First-principles data

wurtzite-stannite CZSiS, on the r2SCAN structure by r2SCAN with independent particles and HSE06's gap, where absorption reaches 1 per μm -> calculated optical band gap 2.94 eV [experiment: band gap = 2.97 eV (wurtz-stannite, 300 K, indirect)]
MnGeAs2 in I-42d by HSE06 -> lattice constant a 5.878 angstrom, unit-cell edge length c 11.104 angstrom
Na2W2O7 in Cmce by PBE0 -> mean atomic volume 15 Å³ per atom [experiment: volume = 14.36 Å³/atom (diffraction)]
Sn2Rh in I4/mcm by LAK -> mean atomic volume 21 Å³ per atom [experiment: volume = 19.37 Å³/atom (diffraction)]
monoclinic Li2ZrO3 in C2/c by HSE06+D3 -> calculated band gap 5.5 eV [experiment: smallest direct gap = 5.5 eV (powder, UV-vis diffuse reflectance)]
monoclinic NaSbS2 in C2/c by PBEsol -> mean atomic volume 23 Å³ per atom [experiment: NaSbS2 (P-1): volume = 23.95 Å³/atom (diffraction)]
orthorhombic zinc monoantimonide in Pbca by r2SCAN -> longitudinal sound speed 4.01 km s⁻¹, transverse acoustic velocity 2.35 km s⁻¹, Θ_D 266 K [experiment: longitudinal speed of sound = 3.912 km/s (300 K, Hill average of the ultrasonic elastic constants of Balazyuk et al.), transverse speed of sound = 2.206 km/s (polycrystal, 295 K, ultrasonic pulse-echo), Debye temperature = 248 K (orthorhombic ZnSb, single crystal, calorimetric, heat capacity)]
B20 iron monogermanide in P213 by LDA -> heat of formation -0.2 eV per atom
PbCsI2Br in Pnma by revPBE -> heat of formation -1.1 eV per atom
BaV2O6·H2O in P212121 by PBE -> K_0 23 GPa
foordite tin niobate by r2SCAN -> lattice constant a 17.168 angstrom, unit-cell parameter b 4.892 angstrom, unit-cell edge length c 5.586 angstrom, β 91.40 deg [experiment: SnNb2O6 (C2/c): a = 17.12 Å (film, 20 nm, X-ray diffraction, on the paper's own axes)]
rock-salt TiN in Fm-3m by PBE (remark: without LO-TO splitting) -> maximum zone-center phonon frequency (no LO-TO splitting) 506 cm-1
PbCuAsS3 in Pmn21 by r2SCAN (remark: of the electrons alone, at long wavelengths) -> refraction index 2.90, optical birefringence 0.0901
β-silver monoiodide in P63mc by PBE -> K_0 26 GPa [experiment: bulk modulus = 24 GPa (B4, 295 K)]
SnTiRh2 in I4/mmm by HSE06 -> mean atomic volume 15 Å³ per atom
cristobalite-type boron orthophosphate by r2SCAN+D4 -> calculated minimum direct band gap 8.58 eV